First-principles data

Bi2HfSb in Cmc21 was studied in PET-OMat-S (machine-learned potential), where its shear modulus (Hill average) equals 28.43 GPa, its Young's modulus (Hill average) equals 74.94 GPa, its highest zone-centre vibration of the computed cell equals 136.1 cm⁻¹, its energy of mixing from HfBi3 and HfSb3 in the Cmcm structure equals 0.628 meV/atom, its Poisson's ratio (Hill average) equals 0.318 and its longitudinal speed of sound in a polycrystal equals 3.118 km/s.
Pb2SSnTe2 in P3m1 was studied in DFT-PBEsol, where its shear modulus (Hill average) equals 27.97 GPa, its Young's modulus (Hill average) equals 70.54 GPa, its elastic constant C11 equals 83.84 GPa, its elastic constant C12 equals 26.96 GPa and its elastic constant C13 equals 37.91 GPa.
Within MACE-MPA-0 (machine-learned potential), CuFeNi2Pt in Pm is found to have a shear modulus (Hill average) of 72.83 GPa, a Young's modulus (Hill average) of 192.2 GPa, a highest zone-centre vibration of the computed cell of 260.9 cm⁻¹, an energy of mixing from FePtNi3 and FePtCu3 in the R3m structure of 16.35 meV/atom, a Poisson's ratio (Hill average) of 0.319 and a longitudinal speed of sound in a polycrystal of 4.917 km/s.
InNi2Sn2 in Pmmn was studied in DFT-PBEsol, where its shear modulus (Hill average) equals 41.46 GPa, its Young's modulus (Hill average) equals 109.8 GPa, its Poisson's ratio (Hill average) equals 0.325, its longitudinal speed of sound in a polycrystal equals 4.271 km/s, its transverse speed of sound in a polycrystal equals 2.175 km/s and its elastic Debye temperature equals 277.9 K.
Mo5Ta in P-3m1 was studied in PET-MAD-S 1.6 (machine-learned potential), where its shear modulus (Hill average) equals 92.50 GPa, its Young's modulus (Hill average) equals 236.1 GPa, its elastic constant C11 equals 296.9 GPa, its elastic constant C12 equals 113.3 GPa, its elastic constant C13 equals 117.7 GPa and its elastic constant C33 equals 292.4 GPa.
CuAg4Al4 in I4/mmm was studied in EAM (force field), where its shear modulus (Hill average) equals 35.92 GPa, its Young's modulus (Hill average) equals 97.74 GPa, its elastic constant C11 equals 171.7 GPa, its elastic constant C12 equals 77.06 GPa, its elastic constant C13 equals 101.0 GPa and its elastic constant C33 equals 149.3 GPa.
Within PET-OMat-S (machine-learned potential), As4SSc5 in I4/m is found to have a shear modulus (Hill average) of 54.64 GPa, a Young's modulus (Hill average) of 135.4 GPa, an elastic constant C11 of 181.5 GPa, an elastic constant C12 of 46.41 GPa, an elastic constant C13 of 31.01 GPa and an elastic constant C33 of 199.1 GPa.
BrCdI5InRb in P1 was studied in MACE-MPA-0+D3(BJ) (machine-learned potential) (remark: doubtful: it relaxed to a cell whose proportions differ from the given one's by over 8%), where its shear modulus (Hill average) equals 4.48 GPa, its Young's modulus (Hill average) equals 12.03 GPa, its highest zone-centre vibration of the computed cell equals 161.2 cm⁻¹, its energy of mixing from RbCdInBr6 and RbCdInI6 in the P312 structure equals -6.036 meV/atom, its Poisson's ratio (Hill average) equals 0.343 and its longitudinal speed of sound in a polycrystal equals 1.999 km/s.
Within SG4, AlAuSSe in Cm is found to have a shear modulus (Hill average) of 23.92 GPa, a Young's modulus (Hill average) of 65.02 GPa, a highest zone-centre vibration of the computed cell of 449.5 cm⁻¹, a Poisson's ratio (Hill average) of 0.359, a longitudinal speed of sound in a polycrystal of 4.011 km/s and a transverse speed of sound in a polycrystal of 1.881 km/s.
Within PET-OMAD-S (machine-learned potential), AlHg2KS4 in I222 is found to have a shear modulus (Hill average) of 12.12 GPa, a Young's modulus (Hill average) of 31.22 GPa, a Poisson's ratio (Hill average) of 0.287, a longitudinal speed of sound in a polycrystal of 2.879 km/s, a transverse speed of sound in a polycrystal of 1.572 km/s and an elastic Debye temperature of 178.1 K.
Br2C4Cs2N4NiPd in I4/mmm was studied in DFT (r2SCAN), where its shear modulus (Hill average) equals 11.88 GPa, its Young's modulus (Hill average) equals 31.87 GPa, its elastic constant C11 equals 94.12 GPa, its elastic constant C12 equals 69.42 GPa, its elastic constant C13 equals 7.88 GPa and its elastic constant C33 equals 28.78 GPa.
Within rVV10, AsCuO2 in P-1 is found to have a shear modulus (Hill average) of 18.02 GPa, a Young's modulus (Hill average) of 46.68 GPa and a Poisson's ratio (Hill average) of 0.295.
chalcopyrite CuInSe2 was studied in PET-OMat-S (machine-learned potential), where its shear modulus (Hill average) equals 20.42 GPa, its Young's modulus (Hill average) equals 54.39 GPa, its elastic constant C11 equals 69.05 GPa, its elastic constant C12 equals 45.40 GPa, its elastic constant C13 equals 46.18 GPa and its elastic constant C33 equals 70.52 GPa. In experiments on CuInSe2 (I-42d), the shear modulus is 21.81 GPa (polycrystal, 295 K, from pulse-echo speeds of sound) and the Young's modulus is 68.8 GPa (chalcopyrite, ultrasound).
Within PET-OMat-S (machine-learned potential), C2V3 in Cmcm is found to have a shear modulus (Hill average) of 143.4 GPa, a Young's modulus (Hill average) of 365.6 GPa, a highest zone-centre vibration of the computed cell of 765.1 cm⁻¹, a Poisson's ratio (Hill average) of 0.275, a longitudinal speed of sound in a polycrystal of 8.780 km/s and a transverse speed of sound in a polycrystal of 4.894 km/s.
As2Cu4Y in P42/mnm was studied in PET-OMAD-S (machine-learned potential), where its shear modulus (Hill average) equals 42.84 GPa, its Young's modulus (Hill average) equals 114.0 GPa, its elastic constant C11 equals 166.2 GPa, its elastic constant C12 equals 94.21 GPa, its elastic constant C13 equals 70.71 GPa and its elastic constant C33 equals 204.1 GPa.
Ba2Sr3Ca in Amm2 was studied in PET-OMAD-S (machine-learned potential), where its shear modulus (Hill average) equals 5.41 GPa, its Young's modulus (Hill average) equals 13.88 GPa, its highest zone-centre vibration of the computed cell equals 104.7 cm⁻¹, its energy of mixing from Ba5Ca and Sr5Ca in the P-62m structure equals 8.846 meV/atom, its Poisson's ratio (Hill average) equals 0.282 and its longitudinal speed of sound in a polycrystal equals 2.412 km/s.